Crystal, Symmetry, System, Theory, Remark, Result, measured
Cd₃Mg₂S₃Se₂, No. 160, ε_biax = +1.5% in the (0001) plane, HSE06, -, theoretical minimum direct band gap 1.950 eV; elastic strain energy 3.428 meV per atom; mean in-plane stress σ∥ (positive = tensile) 1.408 GPa, -
Au₂SrBaSi₄P₆, No. 6, -, PBEsol, -, reciprocal of the direction-averaged inverse hole effective mass 0.409 mₑ; Voigt–Reuss–Hill shear modulus 21.60 GPa; Young's modulus E in the Hill approximation 55.55 GPa; Γ-point frequency of the computational cell's topmost phonon branch 497.6 cm⁻¹; energy relative to the composition-weighted average of BaAuSi₂P₃ and SrAuSi₂P₃ in their P21/m forms 1.949 meV per atom; Voigt-Reuss-Hill Poisson ratio ν_VRH 0.286, -
Cd₂MgPClI₂, No. 6, -, MACE-MPA-0 (machine-learned potential), -, V/N 34.7 Å3/atom, -
AlAgNi, No. 63, -, AM05, -, V/N 13.8 Å3/atom, -
Al₂InP₃, No. 156, at p = 1 GPa, r2SCAN, -, "lowest q = 0 optical phonon frequency ν_opt (minus sign if imaginary) 68.20 cm⁻¹; κl,avg (300 K) 37.23 W/mK; κL (⊥ c, 300 K) 45.37 W/mK; c-axis κ_lat at room temperature 20.96 W/mK; mean κ_lat of the monoisotopic crystal at room temperature 37.32 W/mK", -
AlAg₃, No. 166, -, r2SCAN+SOC, -, V/N 16.8 Å3/atom, -
TiIr, Cmmm, -, r2SCAN+SOC, -, DOS near EF (about ±0.4 eV) 0.655 states/eV per atom, -
PtIrNb₆, No. 200, -, vdW-DF-cx, -, DOS near EF (about ±0.4 eV) 0.910 states/eV per atom, -
rock-salt GaAs, No. 225, -, GFN1-xTB (tight binding), without LO-TO splitting, highest optical phonon frequency at Γ 106 cm⁻¹, GaAs (F-43m): highest zone-centre phonon 269 cm⁻¹ (far-infrared ellipsometry)
InHfSc₂C, No. 123, "+1.5% [110] uniaxial strain, lateral dimensions fixed", r2SCAN+rVV10, -, DOS near EF (about ±0.2 eV) 0.397 states/eV per atom, -
ZrPdGe2, P4/nmm, -, r2SCAN, doubtful, DOS near EF (about ±0.2 eV) 0.542 states/eV per atom, -
InPdPtLa, No. 160, -, r2SCAN, -, lattice parameter a 4.644 Å; cell parameter along the c axis 14.35 Å; density 10.32 g/cm³; mean NN distance 2.828 Å, -